Computed values

trigonal MgZrI₄ [P3m1, no. 156] by HSE06 => calculated band gap 1.32 eV
triclinic BaBiF₆ [P1̄, no. 2] by GW (G₀W₀@HSE06) => calculated band gap 4.48 eV
elpasolite Rb₂NaAlF₆ [Fm3̄m, no. 225] by HSE06 => calculated band gap 9.48 eV
orthorhombic Cs₂KU₂Si₄O₁₄ [Cmmm, no. 65] by r2SCAN => calculated band gap 0.00 eV
monoclinic LaMg₂TaO₆ [P2₁, no. 4] by r2SCAN => calculated band gap 4.69 eV
Zn2(BO3)(OH) [P21] by HSE06 => calculated band gap 4.96 eV; vs measured: band gap = 5.33 eV (powder, 295 K, diffuse reflectance)
RbPaF6 [P-31c] by HSE06 => calculated band gap 6.90 eV
tetragonal ordered Cs₀.₁Na₀.₉LuO₂ [I4̄, no. 82] by HSE06 => calculated band gap 5.09 eV
tetragonal SrMnZnGe₂ [I4̄m2, no. 119] by r2SCAN => calculated band gap 0.00 eV
tetragonal Cs₂SnBr₂Cl₄ [I4/mmm, no. 139] by HSE06 => calculated band gap 3.15 eV
trigonal Zn₃MnO₄ [P3m1, no. 156] by HSE06+D3 => calculated band gap 1.55 eV
orthorhombic Mg₂BeSe₃ [Cmc2₁, no. 36] by HSE06 => calculated band gap 3.95 eV
trigonal CsAu₃P₂H₂ [P3̄m1, no. 164] by HSE06 => calculated band gap 2.34 eV
monoclinic NaCuO₂ [C2/m, no. 12] by DD-r2SCANH with spin-orbit coupling => calculated band gap 3.00 eV
orthorhombic YAlO₃ by HSE06 => calculated band gap 7.44 eV
tetragonal LiCaFe₄As₄ [P4/mmm, no. 123] by r2SCAN => calculated band gap 0.00 eV
β-Li3TaO4 [C2/c] by HSE06 => calculated band gap 6.30 eV; vs measured: smallest direct gap = 4.85 eV (diffuse reflectance)
triclinic BaPd(IO₃)₄ [P1, no. 1] by HSE06 => calculated band gap 3.86 eV; vs measured: band gap = 1.97 eV (UV-vis diffuse reflectance)
monoclinic Cs₃MoF₆ [P2₁/c, no. 14] by PBE => calculated band gap 1.94 eV
rhombohedral KMnRhS₃ [R3̄m, no. 166] by r2SCAN => calculated band gap 1.23 eV
cubic KTl₂CrF₆ [Fm3̄m, no. 225] by r2SCAN => calculated band gap 2.81 eV
orthorhombic LaSc₂O₄ [Cmcm, no. 63] by PBE => calculated band gap 0.00 eV
orthorhombic Ta₃GeC [Pnma, no. 62] by r2SCAN => calculated band gap 0.00 eV
tetragonal RbAl₃F₁₀ [P4/mbm, no. 127] by r2SCAN => calculated band gap 8.48 eV